Task: estimate the PET-OMat-S (machine-learned potential) result for GaAlN2 (P-6m2) (remark: without LO-TO splitting).
Answer: maximum zone-center phonon frequency (no LO-TO splitting) 656 1/cm

Q: What does PET-OMat-S (machine-learned potential) give for PtCoSi (#216) (remark: without LO-TO splitting)?
A: The maximum zone-center phonon frequency (no LO-TO splitting) is 367 1/cm.

Task: estimate the PBE result for CsS₂O₆ (#227) (remark: without LO-TO splitting).
Answer: maximum zone-center phonon frequency (no LO-TO splitting) 716 1/cm

Q: What does PBEsol give for TiSnS₄ (#82) (remark: without LO-TO splitting)?
A: The maximum zone-center phonon frequency (no LO-TO splitting) is 425 1/cm.

Task: estimate the PBE result for NaCdP (#186) (remark: without LO-TO splitting).
Answer: maximum zone-center phonon frequency (no LO-TO splitting) 273 1/cm

Task: estimate the optB88-vdW result for ordered Rb₀.₅K₀.₅Au (#225) (remark: without LO-TO splitting).
Answer: maximum zone-center phonon frequency (no LO-TO splitting) 138 1/cm

Q: What does PBE give for ScHF₂ (#123) (remark: without LO-TO splitting)?
A: The maximum zone-center phonon frequency (no LO-TO splitting) is 1349 1/cm.

When BiSbTe3 (alloy, R-3m) is measured, the highest zone-centre phonon is 155.5 cm⁻¹ (Raman).
Task: estimate the PET-MAD-S 1.6 (machine-learned potential) result for BiSbTe₃ (#5) (remark: doubtful: it relaxed to a cell whose proportions differ from the given one's by over 8%; without LO-TO splitting).
Answer: maximum zone-center phonon frequency (no LO-TO splitting) 167 1/cm

Q: What does PBE give for In₂GaSb₃ (#44) (remark: without LO-TO splitting)?
A: The maximum zone-center phonon frequency (no LO-TO splitting) is 194 1/cm.

Task: estimate the LDA result for SiPN3 (Amm2) (remark: without LO-TO splitting).
Answer: maximum zone-center phonon frequency (no LO-TO splitting) 1144 1/cm

Q: What does rVV10 give for VOCl (Pmmn) (+0.75% biaxial strain in the (001) plane) (remark: without LO-TO splitting)?
A: The maximum zone-center phonon frequency (no LO-TO splitting) is 565 1/cm.

Q: What does PBEsol give for Na₄BaS₂Br₂ (#123) (at the lattice parameters of Na₄BaS₂I₂) (remark: without LO-TO splitting)?
A: The maximum zone-center phonon frequency (no LO-TO splitting) is 270 1/cm.